Computed values

Task: estimate the DFT (PBEsol) result for Mg2Pb3Se3S2 (space group Imm2) (-1.5% uniaxial strain parallel to [100]).
Answer: volume 24.2 Å³/atom

Task: estimate the PET-OMat-S+D3(BJ) (machine-learned potential) result for CF4 (carbon tetrafluoride) (space group C2/c) (external pressure of 8 GPa).
Answer: volume 9.6 Å³/atom

Task: estimate the PET-OMat-S (machine-learned potential) result for Zr4TiN5 (space group R-3m).
Answer: volume 11.6 Å³/atom

Task: estimate the r²SCAN+rVV10 result for C5FeO5 (space group C2/c) (-2.4% biaxial strain parallel to (100)).
Answer: volume 14.3 Å³/atom
Experimentally, unstrained C5FeO5 (C2/c) has a volume of 16.01 Å³/atom (diffraction).

Q: What does PET-OMAD-S (machine-learned potential) give for Sc4In2GaN7 (space group I4mm) (+2.4% uniaxial strain parallel to [001])?
A: The volume is 11.5 Å³/atom.

Task: estimate the DFT (PBEsol) result for TiCoNi4Al8 (space group P2/m).
Answer: volume 13.5 Å³/atom

Q: What does DFT-LDA give for NpOs2Si2 (space group I4/mmm)?
A: The volume is 15.9 Å³/atom.

Q: What does SevenNet-l3i5 (machine-learned potential) give for Ta6MoW4Rh (space group Imm2)?
A: The volume is 16.9 Å³/atom.

Task: estimate the SevenNet-0+D3(BJ) (machine-learned potential) result for AgAlSe2O8 (space group C2/m) (at 2 GPa).
Answer: volume 12.4 Å³/atom

Task: estimate the PET-OMat-S+D3(BJ) (machine-learned potential) result for CuAgSbO3 (space group Pc) (external pressure of 5 GPa).
Answer: volume 12.5 Å³/atom

Q: What does DFT (r2SCAN) give for Hg2Be2S3Te (space group P4mm)?
A: The volume is 20.6 Å³/atom.

Q: What does DFT (r2SCAN) give for Sn3STe2 (space group Cm)?
A: The volume is 30.5 Å³/atom.

Q: What does DFT-LDA give for HfTaSe3Te (space group P3m1)?
A: The volume is 22.8 Å³/atom.

Task: estimate the WC result for Fe7TlN2 (space group P4/mmm).
Answer: volume 10.8 Å³/atom

Q: What does PET-OMat-S (machine-learned potential) give for ZnSn2Se3 (space group Immm)?
A: The volume is 25.1 Å³/atom.

Q: What does hybrid DFT (HSE06) give for Na2ScSbSe2S2 (space group P2/m)?
A: The volume is 23.0 Å³/atom.

Task: estimate the DFT (PBEsol) result for Al4Bi2SeS (space group I-4m2).
Answer: volume 21.9 Å³/atom

Q: What does DFT (PBEsol) give for MgZr2Mo (space group P4/mmm)?
A: The volume is 19.9 Å³/atom.

Q: What does hybrid DFT (HSE06) give for Sb4Te3 (space group R-3m) (-3% uniaxial strain parallel to [11-20])?
A: The volume is 32.3 Å³/atom.

Task: estimate the DFT (PBEsol) result for Al3SbAs2 (space group P-3m1) (P3m1 site ordering, fraction of unlike pairs = 17%).
Answer: volume 19.8 Å³/atom

Task: estimate the MACE-MPA-0+D3(BJ) (machine-learned potential) result for SrBi2HfO6 (space group R3).
Answer: volume 15.7 Å³/atom

Task: estimate the DFT (PBEsol) result for Ti2SiMoC4 (space group P3m1) (-3% biaxial strain parallel to (0001)).
Answer: volume 11.7 Å³/atom

Task: estimate the DFT (r2SCAN) result for BaPd2Cd (space group Pmmn).
Answer: volume 25.6 Å³/atom

Task: estimate the EAM (force field) result for CoPt7 (space group I4/mmm) (+1.6% biaxial strain parallel to (001)).
Answer: volume 14.6 Å³/atom